Calculated properties

crystal & symmetry & system & theory & remark & result & expt. \\
\hline
YMnSn2 & C2/m & - & r2SCAN & - & shear elastic modulus 14 GPa; E 40 GPa & - \\
CrB-type ZrPt(110) surface & - & - & r2SCAN+rVV10 & - & γ_surf 2.22 J/m^2 & - \\
Li1 O8 Rb3 & No. 139 & - & HSE06 & - & calculated E_g 0.31 eV & - \\
Mn4 Sb3 Te1(11-23) surface & No. 187 & - & r2SCAN & - & work function Φ 4.52 eV & - \\
Ga7 N8 Sc1 & No. 8 & cobalt interstitial (Co_{i}) & the study of a defect (r2SCAN, against HSE06's band edges) & - & energy of formation of the defect with the Fermi energy at the gap centre, in the growth limit that favours it 3.51 eV; midgap interstitial formation energy E_form relative to the elemental phase 3.41 eV & - \\
ilmenite-type MgGeO3 & R-3 & - & r2SCAN & - & r2SCAN-calculated ε_inf 3.38 & - \\
Ge1 Se3 Y4 & No. 139 & - & PBEsol & - & magnetization M 0.00 μ_B/atom & - \\
Cd2 Mg1 Se3 & No. 44 & - & DD-RSH-CAM with spin-orbit coupling & - & offset of the lowest direct gap above the band gap calculated with DD-RSH-CAM 0.00 eV & - \\
Cs1 Cu1 S4 & No. 19 & - & r2SCAN+rVV10 & - & density ρ 3.53 g/cm3; energy above the convex hull of competing phases 5 meV per atom; E_coh per atom 3.42 eV per atom & - \\
Ce1 Cu1 Ge1(11-24) surface & No. 194 & - & r2SCAN & - & γ_surf 1.22 J/m^2 & - \\
Al6 Fe5 Mn1 & No. 65 & spin-restricted & r2SCAN & - & density ρ 5.93 g/cm3; E_coh per atom 4.03 eV per atom; DOS at E_F 1.405 per eV per atom & - \\
Bi2Te2S & Pnma & - & HSE06 & - & calculated E_g 0.95 eV & Bi2Te2S (R-3m): band gap 0.22 eV (polycrystal, from the Seebeck coefficient against temperature) \\
Ba1 Hf1 N2 & No. 129 & - & DD-RSH-CAM with spin-orbit coupling & - & calculated E_g 2.53 eV & band gap 2.17 eV (polycrystal, optical absorption edge) \\
Ir3 Ni1 Pr2 & No. 166 & - & r2SCAN & - & shear elastic modulus 63 GPa; E 169 GPa & - \\
IrAl3 & P63/mmc & (10-10) surface & RPBE & - & CO adsorption energy (RPBE) -0.21 eV & - \\
As4 Sc5 Te1 & No. 71 & - & LDA & - & calculated E_g 0.00 eV & - \\
Cd5 O6 Zn1 & No. 12 & sulfur interstitial (S_{i}) & a hydrogen-like model (on r2SCAN's band mass) & a hydrogen-like estimate & donor level below the CBM 0.00 eV; min(E_T − E_V, E_C − E_T) for the deepest defect level 0.06 eV & - \\
Al8 F48 Sc7 Ti1 & No. 148 & - & r2SCAN & - & bulk modulus 22 GPa & - \\
Al1 H1 S2 & No. 36 & - & HSE06 & - & calculated smallest valence-to-conduction band separation at the same k-point 2.81 eV & - \\
Al15Sn8WO32 & P1 & - & r2SCAN & - & mean atomic volume 14.3 Å^3/atom & - \\
potassium chromite & No. 194 & - & r2SCAN+U & - & maximum magnetic moment on an individual atom 2.47 μB; net magnetization 0.00 T; magnetic energy difference ΔE = E_other − E_FM (lowest-energy other order) -3 meV per magnetic atom & - \\
In12 Pt7 Sr2 & No. 174 & - & r2SCAN & - & shear elastic modulus 30 GPa; E 80 GPa & - \\
Ag2 Ba1 S4 Si1 & No. 121 & - & r2SCAN & - & density ρ 4.58 g/cm3; energy above the convex hull of competing phases -26 meV per atom; E_coh per atom 4.10 eV per atom & - \\
Ru2 Ti3 & No. 123 & - & r2SCAN & - & magnetization M 0.00 μ_B/atom & - \\
NbFeSb & F-43m & - & r2SCANh & - & calculated E_g 1.27 eV & band gap 0.51 eV (at an unstated temperature, from high-temperature transport measurements) \\
In2 Se1 Te1 & No. 187 & - & r2SCAN & - & shear elastic modulus 11 GPa; E 26 GPa & - \\
Bi3 La1 O12 Ti3 & No. 7 & - & r2SCAN+rVV10 & - & bulk modulus 101 GPa & - \\
Ag2 Hg1 S1 Se3 Sn1 & No. 1 & - & r2SCAN+rVV10 & - & shear elastic modulus 13 GPa; E 34 GPa & - \\
Co4 Fe1 & No. 87 & - & r2SCAN & - & shear elastic modulus 71 GPa; E 192 GPa & - \\
Hf1 N4 Sc5 & No. 12 & neutral vacant nitrogen site (Va_{N}) & r2SCAN & - & vacancy-induced Δμ_tot 0.00 μB & - \\
chalcopyrite lithium aluminum telluride(102) surface & - & - & r2SCAN+rVV10 & - & γ_surf 0.51 J/m^2 & - \\
Se1 Te1 Zn2 & No. 160 & - & r2SCAN+rVV10 & - & bulk modulus 59 GPa & - \\